Ti₂NbH₂ (space group #139) | r2SCAN+D3 | mean atomic volume: 11.0 Å³ per atom
HfCo (space group Pnma) | r2SCAN | mean atomic volume: 15.5 Å³ per atom; vs experiment: HfCo (Pm-3m): volume = 15.84 Å³/atom (diffraction)
Zn(BF₄)₂ (space group #147) | r2SCAN+rVV10 | mean atomic volume: 11.5 Å³ per atom
hcp Ga | r2SCAN | mean atomic volume: 18.0 Å³ per atom; vs experiment: Ga (Cmcm): volume = 18.68 Å³/atom (257 K, diffraction)
LiCu₂NbS₄ (space group #82) | r2SCAN | mean atomic volume: 19.4 Å³ per atom
Cs7Th6Cl31 (space group R-3) | r2SCAN+rVV10 | mean atomic volume: 29.6 Å³ per atom
Ta₄Ni₂C₃ (space group #123) | r2SCAN | mean atomic volume: 11.9 Å³ per atom
RbBaGaBi2 (space group C2/m) | r2SCAN | mean atomic volume: 40.0 Å³ per atom
Cs₃Cr₂H₃F₆ (space group #156) | r2SCAN+rVV10 | mean atomic volume: 17.1 Å³ per atom
Ni3GaSb (space group P-6m2) | r2SCAN | mean atomic volume: 13.8 Å³ per atom
Ba₃Lu₂O₅S (space group #123) | r2SCAN | mean atomic volume: 19.2 Å³ per atom
RbBiP2S6 (space group P21) | r2SCAN+rVV10 | mean atomic volume: 24.9 Å³ per atom
SiHI₂F (space group #11) | r2SCAN+D4 | mean atomic volume: 29.8 Å³ per atom
La₂Co₁₇ (space group #166) | PBE | mean atomic volume: 13.2 Å³ per atom
Tm₅Al₂Si (space group #140) | r2SCAN | mean atomic volume: 23.9 Å³ per atom
NiMn₃Se₄ (space group #31) | r2SCAN | mean atomic volume: 23.8 Å³ per atom
RaMn2As2 (space group I4/mmm) | r2SCAN+rVV10 | mean atomic volume: 23.9 Å³ per atom
Sr₄CaPtTl₂ (space group #69) | r2SCAN | mean atomic volume: 35.1 Å³ per atom
Li₃Zr₃N₅ (space group #160) | r2SCAN | mean atomic volume: 11.4 Å³ per atom
LiMnWCl₆ (space group #149) | r2SCAN+U | mean atomic volume: 23.7 Å³ per atom
AgInSe₂ (space group #72) | r2SCAN+rVV10 | mean atomic volume: 24.5 Å³ per atom; vs experiment: AgInSe2 (I-42d): volume = 27.00 Å³/atom (diffraction)
NaTl3 (space group P63/mmc) | r2SCAN | mean atomic volume: 28.2 Å³ per atom
TlCuSe (space group P4/nmm) | r2SCAN | mean atomic volume: 23.2 Å³ per atom
Tl2NiCoCl6 (space group Pmma) | r2SCAN+U | mean atomic volume: 23.1 Å³ per atom